Within GGA-PBEsol, Au1 Li3 Se2 (space group Cmme, no. 67) is found to have a mean electron mass of 0.41 electron masses.

Within rVV10, Pb2SiN2Cl2 (space group C2/m) (at 2 GPa) is found to have a longest distance from N to its first shell of neighbours of 1.642 Å and a change in volume of -5.775 %.

cristobalite-type BPO4 was studied in GGA-PBEsol (remark: doubtful), where its hole mass (harmonic mean over directions) equals 3.679 m_e.

As1 Br1 Ca1 Zr1 (space group Pmmm, no. 47) was studied in GGA-PBEsol, where its volume equals 22.4 Å³ per atom.

Al1 In1 P1 Sb1 (space group R3m, no. 160) (+1% biaxial strain in the (0001) plane) was studied in SevenNet-l3i5 (machine-learned potential), where its energy relative to the unstrained cell equals 1.707 meV/atom and its mean in-plane stress, positive in tension equals 0.953 GPa.

Within GFN1-xTB (tight binding), Al1 As4 Ga3 (space group Pm, no. 6) (+2% biaxial strain in the (001) plane, other dimensions held) is found to have an energy relative to the unstrained cell of 7.257 meV/atom and a mean in-plane stress, positive in tension of 2.400 GPa.

Within GGA-PBEsol, Al5 Co1 Ni2 Pt2 (space group C2/m, no. 12) is found to have a density of states within about 0.2 eV of the Fermi level of 0.420 states/eV per atom.

Within rigid-ion Morse (force field), cubic BaTiO3 (+1% uniaxial strain along [111]) is found to have an energy relative to the unstrained cell of 1.218 meV/atom and a uniaxial stress, positive in tension of 3.039 GPa.

Mg1 Te4 Zn3 (space group P6_3mc, no. 186) was studied in GGA-PBE (remark: doubtful: it includes the strain energy of another functional's geometry), where its energy of formation equals -0.54 eV per atom.

As1 B3 N1 P1 (space group Cm, no. 8) (at 2.5 GPa) was studied in GGA-PBEsol, where its lattice constant a equals 15.86 Å, its lattice constant b equals 3.066 Å, its lattice constant c equals 5.322 Å, its density equals 4.145 g/cm³, its mean distance to the nearest neighbour equals 1.745 Å and its shortest distance from As to its first shell of neighbours equals 1.913 Å.

Within HSE, a 2D sheet of Hf1 S1 Se1 is found to have a theoretical smallest direct gap of 2.463 eV.

Ni was studied in GGA-PBE, where its bulk modulus equals 196 GPa. In experiments on it, the bulk modulus is 187.6 GPa (0 K).

Fe2PtPd (space group Pmm2) was studied in PET-OMat-S (machine-learned potential), where its energy of formation equals -0.14 eV per atom.

Al2 O6 Sr1 Zr1 (space group R32, no. 155) was studied in GGA-PBE, where its density equals 5.186 g/cm³, its mean distance to the nearest neighbour equals 1.976 Å, its lattice constant a equals 5.311 Å, its lattice constant c equals 12.93 Å and its mean distance from the Sr site to its 12 nearest neighbours equals 2.681 Å.

O2 Pb1 Te1 Ti1 (space group P4mm, no. 99) was studied in GGA-PBEsol, where its density equals 7.211 g/cm³, its mean distance to the nearest neighbour equals 2.215 Å, its lattice constant a equals 3.870 Å, its lattice constant c equals 6.375 Å and its mean distance from the Te site to its first shell of neighbours equals 2.598 Å.

Within rev-vdW-DF2, SnSe (space group Cmcm) (on the lattice of PbSe) is found to have a mean distance to the nearest neighbour of 2.733 Å and a mean distance from the Sn site to its 5 nearest neighbours of 3.025 Å.